Computed values

Calculations on orthorhombic lanthanum yttriate (under 3 GPa) with r²SCAN+D3(BJ)-ATM yield a lowest zone-centre optic mode frequency (negative when imaginary) of 72.06 cm-1, a mean clamped-ion dielectric constant of 4.268 and a n_avg (long-wavelength limit, mean over directions) of 2.066.
With rMS-RPBEl, we obtain for L10 PdCu [P4/mmm] a formation energy of -0.11 eV per atom. Experimentally, PdCu (Pm-3m) has a formation enthalpy of -25.3 kJ/mol.
With HSE06, we obtain for CaLaZnSbO6 [Cm] (remark: doubtful) a direction-averaged hole mass mh (harmonic mean) of 0.937 m₀.
Calculations on SrCu2SiS4 [#121] (+3.6% biaxial strain parallel to (001)) with HISS yield a lowest zone-centre optic mode frequency (negative when imaginary) of 38.74 cm-1.
With evGW0@PBEsol, we obtain for K3Ta2NbO9 [#164] a computed bandgap energy of 3.45 eV.
Calculations on Hf2ZnN [#166] (ε_biax = +2.4% in the (0001) plane, all other strains zero) with optB86b-vdW yield a DOS within ~0.2 eV of EF of 0.397 states/eV per atom, an E_strained − E_unstrained of 18.65 meV per atom and a mean in-plane normal stress in the tension-positive convention of 7.838 GPa.
Calculations on Na3H2F [#164] with r2SCAN yield a mean clamped-ion dielectric constant of 2.465, a n_avg (long-wavelength limit, mean over directions) of 1.570 and a double refraction (ne − no) of -0.040.
With r2SCAN, we obtain for GaAlBAs3 [#156] (under 7.5 GPa) a lattice parameter a of 3.703 Å, a cell length c of 9.283 Å, a crystallographic density Dx of 5.006 g/cm3, a mean nearest-neighbour distance of 2.219 Å, a shortest center-to-vertex distance in the Al coordination polyhedron of 2.334 Å and a longest Al bond length in the first coordination shell of 2.373 Å.
Calculations on δ-tungsten mononitride [#187] with TPSS yield a DOS within ~0.4 eV of EF of 0.530 states/eV per atom.
Calculations on famatinite-type In0.75Ga0.25As with HSE06 yield a computed bandgap energy of 0.52 eV. Experimentally, In0.75Ga0.25As (alloy, F-43m) has a band gap of 0.57 eV (12 K, band-to-band photoluminescence peak).
Calculations on iridium(IV) oxide [#136] with optB88-vdW yield a DOS within ~0.2 eV of EF of 0.505 states/eV per atom.
Calculations on NbMo7 [#123] with PET-OMat-S (machine-learned potential) yield a cell volume per atom of 16.1 Å³/atom.
Calculations on NaCrTiS4 [#8] with HSE06 yield a cell volume per atom of 20.5 Å³/atom.
With PET-OMat-S (machine-learned potential), we obtain for TaCoSi [#216] (remark: without LO-TO splitting) a highest optical phonon frequency at Γ of 320 cm-1.
With r²SCAN+rVV10, we obtain for ZrNi2Ag3 [P6/mmm] (on the lattice of ZrNi2Zn3) a DOS within ~0.2 eV of EF of 0.519 states/eV per atom and a maximum spin magnetic moment on a single atom of 0.000 Bohr magnetons.
Calculations on Rh3Ru [#221] (at the lattice parameters of Rh3Co) with HISS yield a lowest zone-centre optic mode frequency (negative when imaginary) of 161.0 cm-1.
Calculations on SrSF6 [#12] with PBEsol yield an electron band mass of 1.32 m₀.
With HSE06, we obtain for Cd2Zn3S2Se3 [R3m] (+2% biaxial strain in the (11-20) plane, other dimensions held) a computed smallest direct gap of 1.573 eV, an E_strained − E_unstrained of 8.175 meV per atom and a mean in-plane normal stress in the tension-positive convention of 2.607 GPa.
With LDA, we obtain for SrPdO3 [#186] an electron band mass of 1.70 m₀.
Calculations on K2CaZrS4 [#10] with sX-LDA yield a computed smallest direct gap of 1.601 eV.
Calculations on Al3GaP2N2 [I4/mmm] with r2SCAN yield a DOS within ~0.4 eV of EF of 0.227 states/eV per atom and a highest Γ-point phonon frequency of the simulation cell of 523.5 cm-1.
Calculations on Au3NbTe4 [#215] with PBEsol yield a formation energy of -0.22 eV per atom.
With HSE06, we obtain for Li3AgCl4 [#160] (ε_biax = +2% in the (0001) plane, all other strains zero) a computed bandgap energy of 4.20 eV.
Calculations on CoNiFe [Imm2] with PBEsol yield a formation energy of 0.01 eV per atom.
Calculations on ordered ScTe0.5Se1.5 [#115] with LDA yield a formation energy of -1.25 eV per atom.
Calculations on MnC2 [#191] (at the lattice parameters of MnB2) with PBEsol yield a DOS within ~0.4 eV of EF of 0.889 states/eV per atom, a highest Γ-point phonon frequency of the simulation cell of 385.5 cm-1 and a maximum spin magnetic moment on a single atom of 1.984 Bohr magnetons.
Calculations on Mg2Zn3S3Te2 [#160] (+2% [1-100] uniaxial strain) with PET-OMat-S (machine-learned potential) yield a lowest zone-centre optic mode frequency (negative when imaginary) of 25.87 cm-1.
With HSE12s+SOC, we obtain for Ir7Rh [#225] a DOS within ~0.2 eV of EF of 0.769 states/eV per atom.
With PET-OMat-S (machine-learned potential), we obtain for MnAu2Ga [#225] a cell volume per atom of 16.6 Å³/atom.
Calculations on Cd5ZnS5Se [#156] with evGW0@r²SCAN yield a computed bandgap energy of 2.34 eV.
With r2SCAN, we obtain for In3GaAlN5 [#8] a lowest zone-centre optic mode frequency (negative when imaginary) of 86.08 cm-1.
Calculations on ScZrAl [I4mm] with RPA@r²SCAN (remark: doubtful: it includes the strain energy of another functional's geometry) yield a formation energy of -0.32 eV per atom.